rubidium borohydride, (001) film, with a thickness of about 10 Å, orientation given in the ordered crystal's own axes by revPBE -> calculated band gap Eg 5.6 eV
Ga₃AsSb₂ in Imm2, (0 1 0) facet, thickness t = 12.9 Å by DFT (PBE) -> ionization energy 4.6 eV
HfTaNbC₃ in P3m1, neutral Hᵢ, relative to the pure elements, supercell of 24 atoms by WC (remark: doubtful: it includes the strain energy of another functional's geometry) -> ΔEf 1.4 eV
rutile (titanium dioxide), (0 0 1) facet, thickness t = 4.4 Å by DFT (PBEsol) -> ionization energy 5.3 eV [expt.: ionisation energy 7.36 eV (single crystal, (001) face, photoelectron spectroscopy)]
InGaNAs in P3m1, (112̄0) facet, thickness t = 5.6 Å by DFT (PBE) -> conduction band minimum below the vacuum level 4.6 eV
AlNbN₂ in R3̄m, (112̄0) facet, thickness t = 8.6 Å by DFT-LDA -> γ_surf 3.1 J/m2
γ-indium monoselenide in R3m, sheet, 2-layer-thick film by PBE0@PBE -> ionization energy 6.3 eV
cubic cesium lithium molybdate, Mg_Li, 1 out of 4 by r²SCAN+rVV10 (remark: doubtful) -> net spin magnetic moment per cell 1 μB
CoAl in R-3m, neutral Co vacancy, 32-atom cell, Co-rich by PET-OMat-S (machine-learned potential) -> ΔEf 1.4 eV
rhombohedral graphite (carbon), sheet, 3-layer-thick film by DFT-LDA -> cleaving energy 0.1 J/m2
Zr₂Sn₂SSe₇ in Cm, sheet, layer count 1 by PBE+D3(BJ) -> mean nearest-neighbour (NN) spacing 2.652 Å, thickness between the outermost atoms 3.280 Å, lattice parameter along the a axis 7.460 Å, lattice constant b 13.31 Å
hcp sodium by WC -> D(E) averaged from about 0.4 eV below to about 0.4 eV above EF 0.475 states/eV per atom
Mg₃Li₂Au in P3̄m1, (101̄0) facet, thickness t = 4.0 Å by DFT (PBEsol) -> γ_surf 0.8 J/m2
AgTa₂Sb₃ in P4̄m2, neutral V_Sb (5-fold site), relative to the pure elements, supercell of 24 atoms by r2SCAN meta-GGA -> ΔEf 3.5 eV
ordered Zr₀.₅Ti₀.₅O₂ in Cmmm by MACE-MPA-0 (machine-learned potential) -> volume 12 Å³/atom
BiSbSeTe₂ in P1, Pb_Bi (next to 1 Se and 5 Te), 1 out of 6 by r2SCAN meta-GGA (remark: doubtful: it includes the strain energy of another functional's geometry) -> substitutional energy 0.0 eV
WV₃O₈ in Pmmm by DFT (PBE) -> calculated band gap Eg 0.0 eV
ferroelectric LiNbO3 in R3c by DFT (PBE) -> calculated minimum direct band gap 3.482 eV [expt.: smallest direct gap 4.3 eV (single crystal, 298 K, direct transition)]
Li₂Mg in Cmcm by DFT (PBEsol) -> D(E) averaged from about 0.4 eV below to about 0.4 eV above EF 0.485 states/eV per atom
K₂Bi₃Pb in R3̄m by r2SCAN meta-GGA -> mass per unit volume 7.021 g/cc, mean nearest-neighbour (NN) spacing 3.528 Å, lattice parameter along the a axis 6.797 Å, cell parameter along the c axis 16.18 Å, average distance from Bi to its 6 nearest neighbors 3.377 Å, average distance from Pb to its 6 nearest neighbors 3.335 Å
yttrium oxide in R3̄c, (0001) facet, thickness t = 10.0 Å by HSE06@PBE -> ionization energy 4.8 eV
HfTi3Si4 in Pm, Nb substituting for Ti (site 3 of 3), 16.7% Nb by r2SCAN meta-GGA -> D(E) averaged from about 0.4 eV below to about 0.4 eV above EF 0.356 states/eV per atom
Pt2SSe2Te in Cm, (010) surface, 3.8 Å film by DFT (PBE) -> conduction band minimum below the vacuum level 4.7 eV
B20 MnSi in P213, (001) surface, 6.7 Å film by DFT-LDA -> WF 4.6 eV